Calculations on ordered TlI₀.₂₅Cl₀.₇₅ (Cmmm) with r2SCAN+rVV10 yield a volume of 34.6 Å³ per atom.
As measured, Ba2LuCu3O6 (P4/mmm) has a volume of 14.55 Å³/atom (diffraction). Calculations on Ba₂LuCu₃O₆ (P4/mmm) with r2SCAN+U yield a volume of 14.5 Å³ per atom.
With r²SCAN, we obtain for NaCuPdF₆ (P4₂nm) a volume of 12.5 Å³ per atom.
Calculations on V₃Cr₂Au (P4/mmm) with r²SCAN yield a volume of 13.9 Å³ per atom.
With r2SCAN+U, we obtain for LiMoF₄ (P2₁/c) a volume of 12.0 Å³ per atom.
Calculations on Ac₄Ir₂S (R3̄m) with r2SCAN+rVV10 yield a volume of 32.6 Å³ per atom.
With r²SCAN, we obtain for Sc₂IrGe (P2₁/m) a volume of 18.4 Å³ per atom.
With r²SCAN, we obtain for PrYCu₂O₄ (P3̄m1) a volume of 16.5 Å³ per atom.
Calculations on Ba₂Pt₅Au₁₂ (R3̄m) with r²SCAN yield a volume of 19.6 Å³ per atom.
Calculations on Sr₄Fe₃ReO₁₂ (Im3̄m) with r2SCAN+U yield a volume of 12.3 Å³ per atom.
With r²SCAN, we obtain for Ca₂PdGa₆ (C2/m) a volume of 19.1 Å³ per atom.
With r²SCAN, we obtain for LiPdPb (P63/mmc) a volume of 18.8 Å³ per atom.
Calculations on Cs₃MgCd₂Cl₉ (P3̄m1) with r2SCAN+rVV10 yield a volume of 27.4 Å³ per atom.
Calculations on RbSnSeS₂ (P1̄) with r2SCAN+rVV10 yield a volume of 28.9 Å³ per atom.
Calculations on Ti₆WAl₃ (P2₁/m) with r²SCAN yield a volume of 16.4 Å³ per atom.
Calculations on Ba₂MgB₂S₆ (R3̄m) with r²SCAN yield a volume of 22.6 Å³ per atom.
With r2SCAN+U+rVV10, we obtain for Ag2Fe2Cl7 (P21) a volume of 23.9 Å³ per atom.
Calculations on BaLa₃Ni₂O₈ (Amm2) with r2SCAN+U yield a volume of 13.7 Å³ per atom.
With r2SCAN+U+rVV10, we obtain for Ca₅MnCl₁₂ (C2/m) a volume of 26.6 Å³ per atom.
Experiment gives CeCoGe (P4/nmm) a volume of 19.90 Å³/atom (diffraction). Calculations on CeCoGe (P4/nmm) with r²SCAN yield a volume of 19.6 Å³ per atom.
Calculations on MnNi₉Ge₂ (P4/mmm) with r²SCAN yield a volume of 11.1 Å³ per atom.
Calculations on Pd₆PtIn₂ (Fmmm) with r²SCAN yield a volume of 16.0 Å³ per atom.
Calculations on Cs6Au2OCl2 (C2/m) with r2SCAN+rVV10 yield a volume of 42.9 Å³ per atom.
Calculations on K3NaMg2F9 (P-3m1) with r²SCAN yield a volume of 13.7 Å³ per atom.
Calculations on TaCoNi6 (P4/mmm) with r²SCAN yield a volume of 11.4 Å³ per atom.
Calculations on Pd₅Bi₆ (Immm) with r²SCAN yield a volume of 22.9 Å³ per atom.
Calculations on NaLi₂US₄ (I4̄m2) with r²SCAN yield a volume of 20.0 Å³ per atom.
With r2SCAN+U+rVV10, we obtain for RbKCoBr4 (P21/m) a volume of 33.2 Å³ per atom.
With r²SCAN, we obtain for Y₂Ir₂Ge (C2/c) a volume of 20.1 Å³ per atom.
When Gd3ReO8 (P21/c) is measured, the volume is 12.50 Å³/atom (diffraction). With r²SCAN, we obtain for Gd₃ReO₈ (P2₁/c) a volume of 12.5 Å³ per atom.
Calculations on C₁₃H₁₂N₂O (P1̄) with r2SCAN+rVV10 yield a volume of 8.8 Å³ per atom.
Calculations on ScTi2Al4 (I4/mmm) with r²SCAN yield a volume of 17.5 Å³ per atom.